First-principles data

* SrSiTeO6 (space group P6322): r²SCAN formation energy per atom -2.31 eV atom⁻¹
* KNbSe₂ (space group P6₃/mmc), non-spin-polarized: r²SCAN shear modulus 41 GPa, Young modulus 101 GPa
* NaLiFeO₃ (space group Fdd2): r2SCAN+U V/N 9.7 A^3/atom
* Sr₃Fe₂O₅(OH)₂ (space group I4/mmm): GGA-PBE calculated band gap Eg 0.81 eV
* LiVMoO6 (space group Cm): r2SCAN+rVV10 formation energy per atom -2.35 eV atom⁻¹
* Li₂CoOSe (space group I4/mmm): r²SCAN max. AM spin splitting 0.31 eV, mean altermagnetic band splitting 0.044 eV, energy of the lowest non-altermagnetic order relative to the lowest altermagnetic order 5.4 meV per magnetic atom
* Fe₄ZrN₅ (space group I4̄): r²SCAN net spin moment 0.00 μB/atom
* B1 lutetium nitride: r²SCAN formation energy per atom -2.07 eV atom⁻¹; vs experiment: formation enthalpy = -72.2 kcal/mol (NaCl type)
* MgV₂O₅ (space group Cmcm): r2SCAN+rVV10 maximum atomic magnetic moment μ_max 0.68 μB, Js 0.00 T, energy by which FM order is favored over the best competing order -4 meV per magnetic atom
* TlCrS2 (space group R3m): r2SCAN+rVV10 V/N 20.4 A^3/atom; vs experiment: volume = 19.80 Å³/atom (diffraction)
* Li₄IrN₂ (space group Immm): r²SCAN formation energy per atom -0.37 eV atom⁻¹
* TlBaBiSnTe₅ (space group P3m1): r2SCAN+rVV10 formation energy per atom -0.56 eV atom⁻¹
* Si₃H₃OBr₇·2H₂O (space group P1), non-spin-polarized: r2SCAN+D4 mass per unit volume 2.77 g/cm^3
* MgTa₂Be₃ (space group P6₃/mmc): r²SCAN formation energy per atom 0.04 eV atom⁻¹
* Cs₄Pu₃O₁₂ (space group Immm): r²SCAN formation energy per atom -2.38 eV atom⁻¹
* BaSn₂Br₆ (space group P3̄1m): HSEsol net spin moment 0.00 μB/atom
* CdRu₂O₆ (space group P4₂/mnm): r²SCAN net spin moment 0.00 μB/atom
* KYbLuF6 (space group P-6): the free ion's multiplets μ_eff (free f ion, 300 K) 0.00 μB
* BaSrPb (space group F4̄3m): HSE06 calculated minimum direct band gap 0.67 eV
* Ce₂Re₂Mn₆Al₉ (space group R3̄m): the learned potential PET-OMATPES, at its own relaxed structure and not DFT's volume after relaxation with a machine learning potential 16.52 A^3/atom, ML-potential energy of formation for structures optimised with the same potential -0.362 eV atom⁻¹, ML-potential decomposition energy (negative if stable, all structures relaxed with the same potential) 50 meV/atom
* CsCrTe₂ (space group R3̄m): r2SCAN+rVV10 shear modulus 22 GPa, Young modulus 55 GPa
* Na2FeO3 (space group P1): r2SCAN+U formation energy per atom -1.61 eV atom⁻¹
* Mn₂OF₂ (space group Cc): r²SCAN mass per unit volume 4.39 g/cm^3, decomposition energy (negative if stable) 48 meV/atom, cohesive energy Ec 4.66 eV atom⁻¹
* spinel-type lithium molybdate: GGA-PBE net spin moment 0.00 μB/atom